Formula & Space group & Case & expt. & Theory & Remark & Result \\
\hline
Y2BaS2Se2 & Cccm & - & - & PBEsol & - & hole mass (harmonic mean over directions) 0.968 m_e \\
HfTeSe & C2/m & P = 4 GPa & - & r2SCAN+D3(BJ) & - & lowest optical phonon at the zone centre (negative if imaginary) 63.52 cm⁻¹ \\
Nb3AgO8 & C2/c & - & - & r2SCAN & - & mean electronic relative permittivity 5.797; long-wavelength refractive index (mean over directions) 2.408 \\
Mo2V5 & I4/mmm & P = 10 GPa & - & TPSS & - & calculated band gap 0.00 eV \\
Rb2PoI6 & I4/m & - & - & PBEsol & - & lowest optical phonon at the zone centre (negative if imaginary) 18.91 cm⁻¹; mean electronic relative permittivity 5.572; long-wavelength refractive index (mean over directions) 2.361 \\
Sc4GaB3O12 & P-1 & - & - & PBEsol & - & shear modulus (Hill average) 27.14 GPa; Young's modulus (Hill average) 73.01 GPa; Poisson's ratio (Hill average) 0.345; longitudinal speed of sound in a polycrystal 5.747 km/s; transverse speed of sound in a polycrystal 2.796 km/s \\
Mo3V2Zr & Cmmm & - & - & PET-MAD-S 1.6 (machine-learned potential) & - & lowest optical phonon at the zone centre (negative if imaginary) 128.9 cm⁻¹ \\
Mg6S5Se & C2/m & - & - & HSE06 & - & calculated smallest direct gap 3.622 eV \\
LaAlTa2O8 & Cmmm & - & - & MACE-MPA-0 (machine-learned potential) & - & volume 12.8 Å³/atom \\
2H delafossite copper aluminum oxide & - & biaxially strained by -2% in the (11-20) plane & unstrained CuAlO2 (P63/mmc): volume = 9.99 Å³/atom (diffraction) & r2SCAN & - & volume 9.6 Å³/atom \\
Hf3VPt4 & I4mm & - & - & PET-OMAD-S (machine-learned potential) & doubtful: the cell and its end members may not have kept one structure & energy of mixing from HfPt and VPt in the P4/nmm structure 33.89 meV/atom \\
Pb2Cd2S3Te & Pm & +3% uniaxial strain along [010] & - & LDA & - & energy relative to the unstrained cell 2.897 meV/atom; uniaxial stress, positive in tension 1.084 GPa \\
Lu2B3C & Imm2 & - & - & r2SCAN & - & density 10.45 g/cm³; mean distance to the nearest neighbour 2.042 Å; lattice constant a 3.112 Å; lattice constant b 7.472 Å; lattice constant c 5.391 Å; mean distance from the Lu site to its 12 nearest neighbours 2.592 Å \\
AlTaSi & Fdd2 & - & - & SOGGA & - & formation energy -0.46 eV/atom \\
In2Ag3 & P-3m1 & - & - & r2SCAN+SOC & - & density of states within about 0.2 eV of the Fermi level 0.253 states/eV per atom \\
hexagonal Sb2Te & P-3m1 & -1.6% uniaxial strain along [1-100] & - & HSE06+D3(BJ) & - & density of states within about 0.2 eV of the Fermi level 0.078 states/eV per atom; energy relative to the unstrained cell 1.230 meV/atom; uniaxial stress, positive in tension -0.818 GPa \\
GaIn2NAs2 & Imm2 & - & - & PET-OMAD-S (machine-learned potential) & without LO-TO splitting & highest zone-center phonon 490 cm-1 \\
orthorhombic ruthenium diboride & - & biaxially strained by -0.5% in the (010) plane & unstrained RuB2 (Pmmn): volume = 8.97 Å³/atom (diffraction) & r2SCAN & - & volume 8.9 Å³/atom \\
InZn3Ba & I4mm & - & - & PBEsol & - & density of states within about 0.2 eV of the Fermi level 0.618 states/eV per atom; shear modulus (Hill average) 17.24 GPa; Young's modulus (Hill average) 46.27 GPa; elastic constant C11 90.74 GPa; elastic constant C12 13.44 GPa; elastic constant C13 43.17 GPa \\
B11 TiAg & P4/nmm & +1.6% uniaxial strain along [110] & - & HISS & without LO-TO splitting & highest zone-center phonon 326 cm-1 \\
AgNi3Ru2 & P4/mmm & using the Fe2Ni3Ag cell parameters & - & PBEsol & - & lowest optical phonon at the zone centre (negative if imaginary) 105.8 cm⁻¹ \\
Be3HgTe4 & P-43m & - & - & PET-OMAD-S (machine-learned potential) & - & lowest optical phonon at the zone centre (negative if imaginary) 48.98 cm⁻¹ \\
sodium hexafluorozirconate (Na2ZrF6) & P-31m & - & - & PBEsol & doubtful & hole mass (harmonic mean over directions) 8.528 m_e \\
Mg3Sn3S2Se4 & P-3m1 & - & - & PET-OMAD-S (machine-learned potential) & - & bulk modulus 60 GPa \\
W2IrCo & I4/mmm & on the lattice of W2IrRh & - & r2SCAN & - & Drude plasma energy (along c) 5.053 eV; resistivity times mean free path, ρλ (mean over directions) 9.379 10⁻¹⁶ Ω m²; resistivity times mean free path, ρλ (in the basal plane) 8.306 10⁻¹⁶ Ω m²; resistivity times mean free path, ρλ (along c) 12.65 10⁻¹⁶ Ω m² \\
Co3Fe2 & I4/mmm & - & - & HSE06 & - & density of states within about 0.2 eV of the Fermi level 0.219 states/eV per atom; spin polarisation near the Fermi level 0.24 %; largest spin moment on one atom 3.202 μB \\
discandium carbide (Sc2C) & R-3m & - & - & PBEsol & - & volume 17.3 Å³/atom \\
PtTiSSe3 & Pm & - & - & optB88-vdW & - & formation energy -0.82 eV/atom \\
InAl2BAs4 & Amm2 & - & - & PET-MAD-S 1.6 (machine-learned potential) & without LO-TO splitting & highest zone-center phonon 517 cm-1 \\
Mo2N & P-31m & on the lattice of Ta2N & - & LDA & - & density of states within about 0.2 eV of the Fermi level 0.667 states/eV per atom \\
Al3Pt4Ti & P4/mmm & using the TiRh4Al3 cell parameters & - & LDA & - & calculated band gap 0.00 eV \\
Sn2GePb2 & R-3m & - & - & r2SCAN & - & density 6.831 g/cm³; mean distance to the nearest neighbour 2.801 Å; lattice constant a 4.590 Å; lattice constant c 57.90 Å; mean distance from the Pb site to its 4 nearest neighbours 2.911 Å \\